When hcp Ag (space group P63/mmc) (+0.5% biaxial strain in the (0001) plane) is calculated with PET-MAD-S 1.6 (machine-learned potential), the lowest Γ-point phonon frequency excluding acoustic modes (imaginary reported as negative) is 67.57 1/cm.
When NbCuRhAl (space group P4mm) is calculated with DFT (PBEsol), the bulk modulus B<sub>0</sub> is 189 GPa.
We ran r2SCAN meta-GGA on Ca3Pb (space group Pm-3m) (remark: doubtful: it includes the strain energy of another functional's geometry) and found that its ΔE<sub>mix</sub> vs. Fm-3m Ca and Fm-3m Pb is -491.3 meV/atom.
We ran PBEsol on HSE06 bands+SOC on w-AlN and found that its isotropic average of the electron mobility at T = 300 K is 807.0 cm²/Vs, its ab-plane electron mobility μ<sub>e</sub> at T = 300 K is 935.0 cm²/Vs, its c-axis electron mobility at 300 K is 551.1 cm²/Vs, its directionally averaged electron mobility in the plane of the applied strain at T = 300 K is 935.0 cm²/Vs, its out-of-plane electron mobility at 300 K under in-plane strain is 551.1 cm²/Vs and its directionally averaged hole mobility at 300 K is 68.83 cm²/Vs. Measurements on it find an electron mobility of 426 cm²/(V s), an electron mobility of 425 cm²/(V s) and a hole mobility of 14 cm²/(V s) (wurtzite, highest value).
When VB<sub>2</sub> (space group P6/mmm) (on the lattice of TaB2) is calculated with DFT (PBE), the density of states within about 0.2 eV of the Fermi energy is 0.584 states/eV per atom, the mean Fermi speed is 3.799 10⁵ m/s, the ħω_p (directional average) is 5.250 eV, the unscreened plasma energy in the basal plane is 4.949 eV, the c-axis Drude plasma frequency is 5.806 eV and the ρ × λ (directional average) is 7.573 10⁻¹⁶ Ω m².
When Nb2AlC MAX phase (space group P63/mmc) (-3% biaxial strain in the (10-10) plane) is calculated with r2SCAN meta-GGA, the computed E<sub>g</sub> is 0.00 eV. When unstrained Nb2AlC (MAX phase, P63/mmc) is measured, the band gap is 0 eV (a metal, no gap).
We ran DFT (PBE) on hcp Lu and found that its lowest Γ-point phonon frequency excluding acoustic modes (imaginary reported as negative) is 69.35 1/cm.
We ran AM05+SOC on tetragonal rutile SnO<sub>2</sub> (-3% biaxial strain in the (001) plane, other dimensions held) and found that its computed E<sub>g</sub> is 1.56 eV. Experimentally, unstrained SnO2 (tetragonal, P42/mnm) has a band gap of 3.6 eV.
When zinc-blende AlP (space group F-43m) (-1% uniaxial strain along [111]) is calculated with GW (G₀W₀@PBE), the computed lowest direct bandgap is 4.094 eV. As measured, unstrained AlP (zincblende, F-43m) has a smallest direct gap of 3.63 eV (4 K, optical).
When tetragonal TiH<sub>2</sub> (+1.12% shear strain between [001] and [110]) is calculated with r2SCAN meta-GGA, the lowest Γ-point phonon frequency excluding acoustic modes (imaginary reported as negative) is 1083 1/cm, the electron-phonon mass enhancement parameter λ is 0.233 and the average distance an electron travels between collisions at 300 K is 8.264 nm.
When wurtzite InSb (space group P6<sub>3</sub>mc) (started as Cmc21) is calculated with r²SCAN+rVV10, the total energy per atom referenced to the zinc-blende (B3) structure is 11.90 meV/atom.
When LaZn (space group Pm-3m) (at 2 GPa) is calculated with DFT (PBEsol), the density of states within about 0.2 eV of the Fermi energy is 0.976 states/eV per atom, the mean Fermi speed is 4.485 10⁵ m/s, the G<sub>VRH</sub> is 27.87 GPa, the Hill Young's modulus E<sub>H</sub> is 72.57 GPa, the elastic constant C<sub>11</sub> is 80.18 GPa and the elastic constant C<sub>12</sub> is 51.43 GPa.
When ScCuSn (space group F-43m) is calculated with DFT-LDA, the formation enthalpy is -0.63 eV/atom.
We ran DFT (PBEsol) on NbRuGe<sub>2</sub> (space group I-4m2) and found that its density ρ is 9.275 g cm⁻³, its nearest-neighbor distance averaged over all atoms is 2.620 Å, its unit-cell edge length a is 3.705 Å, its c-axis lattice parameter is 8.850 Å and its mean distance d<sub>avg</sub> of the 12 nearest atoms from the Ge site is 2.797 Å.
When AlB<sub>2</sub>P<sub>2</sub>As (space group I-4m2) is calculated with PBE+D3(BJ) (remark: doubtful), the m<sub>e</sub>* is 0.39 m₀.
When half-Heusler TiCoSb is calculated with DFT (PBEsol), the Poisson's ratio (Voigt–Reuss–Hill average) is 0.278, the longitudinal wave speed c<sub>L</sub> in a polycrystal is 5.871 km s⁻¹, the aggregate shear-wave velocity V<sub>S</sub> is 3.257 km s⁻¹ and the Debye temperature from elastic constants is 425.1 K. As measured, TiCoSb (F-43m) has a longitudinal speed of sound of 5.691 km/s (half-Heusler, ceramic), a transverse speed of sound of 3.237 km/s and a Debye temperature of 417 K (half-Heusler, from elastic constants, sound velocity measurement).
When Au<sub>4</sub>Al<sub>3</sub>Ga<sub>5</sub> (space group P-43m) is calculated with DFT (PBEsol), the formation enthalpy is -0.33 eV/atom.
We ran PBE0@PBE on NaNbS2 (space group P63/mmc) and found that its computed lowest direct bandgap is 2.637 eV.
We ran DFT (PBE) on NaInSe<sub>2</sub> (space group R-3m) (at 2 GPa) and found that its computed lowest direct bandgap is 1.366 eV.
When alpha-Zr (+1.2% uniaxial strain along [11-20]) is calculated with DFT (PBEsol), the computed E<sub>g</sub> is 0.00 eV. When unstrained Zr (hexagonal, P63/mmc) is measured, the band gap is 0 eV (a metal, no gap).
When rock-salt NaCl (space group Fm-3m) (+1.6% uniaxial strain along [110], other dimensions held) is calculated with PBE+D3(BJ), the energy difference ΔE with respect to the unstrained lattice is 0.834 meV/atom and the uniaxial stress (+ tensile, − compressive) is 0.742 GPa.
When Sn<sub>2</sub>SiO<sub>4</sub> (space group Fd-3m) is calculated with PET-OMat-S (machine-learned potential), the G<sub>VRH</sub> is 24.78 GPa, the Hill Young's modulus E<sub>H</sub> is 69.58 GPa, the elastic constant C<sub>11</sub> is 168.1 GPa, the elastic constant C<sub>12</sub> is 97.25 GPa, the elastic constant C<sub>44</sub> is 19.45 GPa and the Poisson's ratio (Voigt–Reuss–Hill average) is 0.404.
We ran SevenNet-l3i5 (machine-learned potential) on Heusler ZrCu<sub>2</sub>Al (space group Fm-3m) and found that its formation enthalpy is -0.37 eV/atom.
We ran DFT (PBEsol) on GeSi<sub>7</sub> (space group R3m) (remark: without LO-TO splitting) and found that its top zone-centre optical mode is 500 1/cm.
We ran CHGNet 0.3.0 (machine-learned potential) on Ti<sub>2</sub>AlC MAX phase (space group P6<sub>3</sub>/mmc) (-1.5% biaxial strain in the (0001) plane) and found that its energy difference ΔE with respect to the unstrained lattice is 4.570 meV/atom and its average in-plane stress (σ<sub>xx</sub> + σ<sub>yy</sub>)/2 (tensile > 0) is -3.455 GPa.
When BaSb<sub>2</sub>O<sub>6</sub> (space group P-31m) (on the lattice of SrSb2O6) is calculated with DFT-LDA (remark: doubtful), the reciprocal of the direction-averaged inverse hole effective mass is 1.803 m₀.
When zinc-blende CdTe (space group F-43m) is calculated with HSE06@PBE, the computed E<sub>g</sub> is 1.46 eV. In the lab, CdTe (F-43m) shows a band gap of 1.49 eV (300 K).
When ScInN<sub>2</sub> (space group I-42d) is calculated with PET-OMat-S (machine-learned potential), the cell volume per atom is 15.4 A^3/atom.
We ran PET-OMat-S (machine-learned potential) on WTaCSi (space group Pmm2) and found that its bulk modulus B<sub>0</sub> is 224 GPa.
When Hf<sub>2</sub>CuAl (space group P4/mmm) is calculated with DFT (PBEsol), the ab-plane ρ × λ is 9.946 10⁻¹⁶ Ω m², the Poisson's ratio (Voigt–Reuss–Hill average) is 0.306, the longitudinal wave speed c<sub>L</sub> in a polycrystal is 4.312 km s⁻¹, the aggregate shear-wave velocity V<sub>S</sub> is 2.279 km s⁻¹ and the Debye temperature from elastic constants is 294.1 K.
When Ta (space group Im-3m) is calculated with DFT (PBEsol), the unit-cell edge length a is 3.282 Å, the density ρ is 17.00 g cm⁻³, the nearest-neighbor distance averaged over all atoms is 2.843 Å and the mean interatomic distance between tantalum and its 8 nearest neighbouring atoms is 2.843 Å. When it is measured, a = 3.3 Å (bcc, bulk) and the density is 16600 kg/m³, or 16.6 g/cm³ (at STP).
When hexagonal Y<sub>2</sub>O<sub>3</sub> (space group P-3m1) is calculated with DFT (PBEsol), the m<sub>e</sub>* is 0.78 m₀.